| formula | space group | system | functional | remark | result | experimental value |
|---|---|---|---|---|---|---|
| PbGeC$_2$ | P$\bar{4}$m2 | +2% uniaxial strain along [110], other dimensions held | PBE | - | energy relative to the unstrained structure 3.749 meV atom⁻¹; axial stress under uniaxial loading (tensile positive) 3.818 GPa | - |
| HgSbSeS$_2$ | - | 2D slab, +1.6% biaxial strain in its plane | GLLB-SC | - | theoretical minimum direct band gap 2.273 eV | - |
| InGaSe$_2$ | R3m | - | PBE+D3(BJ) | - | lowest Γ-point phonon frequency excluding acoustic modes (imaginary reported as negative) 46.31 1/cm | - |
| GeSi$_3$O$_8$ | C2/m | - | PBEsol | without LO-TO splitting | highest Γ-point phonon frequency 898 1/cm | - |
| Hf$_2$Nb$_3$CN$_4$ | Immm | - | PBEsol | - | ΔE$_f$ -1.34 eV/atom | - |
| CuGe$_2$Zn$_3$O$_6$ | P4mm | - | rev-vdW-DF2 | - | volume 13.8 A^3/atom | - |
| Cd$_2$ZnCl$_6$ | - | 2D slab | LDA | - | unit-cell edge length a 6.325 Å; average nearest-neighbor distance 2.463 Å; thickness between the outermost atoms 2.797 Å; shortest Cl–neighbor distance in the first coordination shell 2.428 Å; largest Cl–ligand distance in the first coordination shell 2.584 Å | - |
| Chevrel phase Mo$_6$CaS$_8$ | - | -1.6% uniaxial strain along [0001] | PBEsol | doubtful | density of states within about 0.4 eV of the Fermi energy 0.458 states/eV per atom | - |
| InGaNAs | Pm | -1% uniaxial strain along [010] | PBE+D4 | - | theoretical bandgap energy 0.00 eV | - |
| MgZn$_5$O$_6$ | P3m1 | - | HSE06@PBE | - | theoretical minimum direct band gap 2.688 eV | - |
| SiGe | Pmma | - | PBEsol | - | volume 21.3 A^3/atom | - |
| MgTiO3 | - | sheet | r2SCAN+rVV10 | - | theoretical minimum direct band gap 3.954 eV | - |
| In$_5$PAs$_2$Sb$_2$ | R3m | - | PBEsol | - | ΔE$_f$ -0.11 eV/atom | - |
| Al$_2$NP | P3m1 | - | RPBE | - | volume 15.4 A^3/atom | - |
| Ga$_4$Sb$_3$As | P3m1 | - | PBE | - | unit-cell edge length a 4.303 Å; cell length c 14.18 Å; theoretical density 5.252 g/cm3; average nearest-neighbor distance 2.612 Å | - |
| HgS | P6$_3$mc | +1.5% biaxial strain in the (0001) plane | WC | - | energy relative to the unstrained structure 3.152 meV atom⁻¹; average in-plane stress (σ$_{xx}$ + σ$_{yy}$)/2 (tensile > 0) 1.269 GPa | - |
| TiTaNbN$_3$ | P3m1 | - | PET-OMat-S (machine-learned potential) | - | lowest Γ-point phonon frequency excluding acoustic modes (imaginary reported as negative) 95.26 1/cm | - |
| CrBr$_3$ | - | 2D slab | HSEsol | - | electron affinity χ 4.60 eV | - |
| Cu$_3$PS$_4$ | P2$_1$ | - | WC | doubtful: it includes the strain energy of another functional's geometry | ΔE$_f$ -0.20 eV/atom | - |
| B$_3$P$_2$As | Cmc2$_1$ | - | SevenNet-l3i5 (machine-learned potential) | - | volume 12.4 A^3/atom | - |
| AuSbTe$_2$O$_8$ | P2 | - | r²SCAN | - | theoretical minimum direct band gap 1.016 eV | - |
| NaGaSe$_2$ | I$\bar{4}$2d | - | PBEsol | - | lowest Γ-point phonon frequency excluding acoustic modes (imaginary reported as negative) 50.39 1/cm; mean electronic dielectric constant ε$_∞$ 5.622; direction-averaged n(0) 2.371 | - |
| HgZn$_4$S$_5$ | I$\bar{4}$m2 | - | LDA | without LO-TO splitting | highest Γ-point phonon frequency 339 1/cm | - |
| Ru$_2$P | Fm$\bar{3}$m | - | LDA | - | density of states within about 0.2 eV of the Fermi energy 1.221 states/eV per atom; avg. Fermi velocity v$_F$ 5.118 10⁵ m/s; G$_H$ 62.28 GPa; VRH-averaged elastic modulus E 174.0 GPa; C$_{11}$ 477.5 GPa; C$_{12}$ 184.2 GPa | - |
| Hg$_3$SeTe$_2$ | P3m1 | -1.2% uniaxial strain along [0001] | optB88-vdW | - | volume 34.4 A^3/atom | - |
| L12 FePd3 | Pm-3m | - | PBE | - | total magnetic moment per atom 1.09 Bohr magnetons per atom | saturation moment per atom 1.147 μB (experimental moment per unit cell) |
| Zr2Fe2AsI | R3m | at 5 GPa | PBE | - | theoretical bandgap energy 0.78 eV | - |
| SrCu2PbSe4 | Ama2 | - | PBE | - | ΔE$_f$ -0.64 eV/atom | - |
| Pd$_3$Ni$_5$ | Pm | +2.4% biaxial strain in the (001) plane | SevenNet-0 (machine-learned potential) | - | energy relative to the unstrained structure 12.46 meV atom⁻¹; average in-plane stress (σ$_{xx}$ + σ$_{yy}$)/2 (tensile > 0) 6.512 GPa | - |
| Cs | Im-3m | - | PBE | - | density of states within about 0.2 eV of the Fermi energy 1.280 states/eV per atom; avg. Fermi velocity v$_F$ 5.456 10⁵ m/s; G$_H$ 0.62 GPa; VRH-averaged elastic modulus E 1.68 GPa; C$_{11}$ 2.18 GPa; C$_{12}$ 1.84 GPa | shear modulus 0.66 GPa (bcc), Young's modulus 1.7 GPa (bcc, 300 K, annealed), C11 2.47 GPa (bcc), C12 2.06 GPa (cubic, single crystal, 78 K) |
| TaSbS$_5$ | Cmcm | - | SevenNet-l3i5 (machine-learned potential) | - | lowest Γ-point phonon frequency excluding acoustic modes (imaginary reported as negative) -113.1 1/cm | - |
| rock-salt LaAs | - | +1.5% uniaxial strain along [110] | r²SCAN | - | volume 30.0 A^3/atom | unstrained LaAs (Fm-3m): volume 29.09 Å³/atom (diffraction) |